Simulation summary

When ordered Mg<sub>0.75</sub>Hg<sub>0.25</sub>O [P-6m2] is calculated with r²SCAN, the average volume per atom is 13.0 Å³/atom.
When InZnPtMg [F-43m] is calculated with PET-OMAD-S (machine-learned potential), the average volume per atom is 16.8 Å³/atom.
We ran PET-OMAD-S (machine-learned potential) on AlScBi<sub>2</sub>O<sub>6</sub> [R3] and found that its average volume per atom is 12.2 Å³/atom.
We ran r²SCAN on PbSiGe2 [C2/m] and found that its average volume per atom is 26.1 Å³/atom.
When Ti<sub>6</sub>Zr<sub>3</sub>CN<sub>2</sub> [C2/m] is calculated with GGA-PBEsol, the average volume per atom is 14.9 Å³/atom.
We ran GGA-PBEsol on Si2GeSn [Cm] (-0.5% uniaxial strain along [010]) and found that its average volume per atom is 24.7 Å³/atom.
We ran SG4 on ordered GaP<sub>0.8</sub>Sb<sub>0.2</sub> [R3m] (at p = 6 GPa) and found that its average volume per atom is 20.0 Å³/atom.
We ran PET-OMat-S (machine-learned potential) on GdB<sub>6</sub> [Pm-3m] and found that its average volume per atom is 9.9 Å³/atom. Experimentally, it has a volume of 9.93 Å³/atom (diffraction).
When CdN2F2 [C2/m] is calculated with r2SCAN+D3(BJ), the average volume per atom is 15.8 Å³/atom.
We ran AM05 on hexagonal LiIO<sub>3</sub> (at p = 2.5 GPa) and found that its average volume per atom is 12.4 Å³/atom. Experimentally, LiIO3 (P63) at ambient pressure has a volume of 13.44 Å³/atom (diffraction).
When Rb2Na2MgZn3As4 [Fmm2] (at 3 GPa) is calculated with BEEF-vdW, the average volume per atom is 23.7 Å³/atom.
We ran PET-OMAD-S (machine-learned potential) on In3P2As [Imm2] and found that its average volume per atom is 26.3 Å³/atom.
When Cs<sub>5</sub>HBr<sub>3</sub>F [Cm] is calculated with GGA-PBEsol, the average volume per atom is 39.3 Å³/atom.
When Ni<sub>3</sub>Ti<sub>3</sub>GeSi<sub>2</sub> [P-62m] is calculated with PET-OMat-S (machine-learned potential), the average volume per atom is 13.5 Å³/atom.
When SnZnAs<sub>2</sub> [P-4m2] is calculated with HSE12s, the average volume per atom is 25.4 Å³/atom. Measurements on SnZnAs2 (I-42d) find a volume of 25.04 Å³/atom (diffraction).
When ordered HgS<sub>0.75</sub>Te<sub>0.25</sub> [Amm2] is calculated with r²SCAN, the average volume per atom is 28.3 Å³/atom.